Formula & Symmetry & System & experiment & Theory & Remark & Bulk elastic modulus [GPa] \\
\hline
CrCo2Sn & Fm-3m & - & - & r2SCAN & - & 184 \\
MgCoGa & P4/nmm & - & - & HSE06 & - & 77 \\
ZrNi2Sb2 & I4/mmm & - & - & PBEsol & - & 125 \\
BaSrPb2S4 & P2/m & - & - & PBEsol & - & 55 \\
Ra2SH2 & I4/mmm & - & - & PBEsol & - & 38 \\
BaPd2 & P6/mmm & - & - & r2SCAN & - & 61 \\
SrO6Br2 & C2/c & - & - & r2SCAN & - & 31 \\
PtPd2Cu & P4/mmm & - & - & r2SCAN & - & 200 \\
La3PbB & Pm-3m & - & - & PET-OMat-S (machine-learned potential) & - & 46 \\
MgZn4S3Se2 & I-4m2 & cell parameters taken from CdZn4S3Se2 & - & PBEsol & - & 64 \\
BaYCo4P4 & P4/mmm & external pressure of 3 GPa & - & r2SCAN & - & 132 \\
LiTaPtZn & F-43m & - & - & PET-OMat-S (machine-learned potential) & - & 159 \\
YSc2P3 & I4/mmm & - & - & PET-OMAD-S (machine-learned potential) & - & 99 \\
Fe2InN & P63/mmc & - & - & SevenNet-0 (machine-learned potential) & - & 59 \\
MgZrIrRh & P-42m & - & - & MACE-MPA-0 (machine-learned potential) & - & 151 \\
HfZr2Mg3 & I4/mmm & - & - & PET-OMAD-S (machine-learned potential) & - & 71 \\
AuAg & P21/m & - & - & MACE-MPA-0 (machine-learned potential) & - & 100 \\
MnFePtNi5 & P4/mmm & - & - & PET-OMat-S (machine-learned potential) & - & 106 \\
Sc2Co3Al & P63/mmc & - & - & r2SCAN & doubtful: a missing or small moment may come from starting with too little spin, or none & 148 \\
SbNO & Cc & - & - & PBEsol & - & 19 \\
Rh5CuAl6 & Cmmm & - & - & PBEsol & - & 197 \\
Ta5Sn & Cmmm & - & - & PET-MAD-S 1.6 (machine-learned potential) & - & 161 \\
inverse spinel MgFe2O4 & Imma & - & MgFe2O4 (spinel, Fd-3m): bulk modulus 170.5 GPa (300 K, powder XRD equation of state) & r2SCAN & - & 183 \\
InAlCl6 & C2 & - & - & vdW-DF2 & - & 20 \\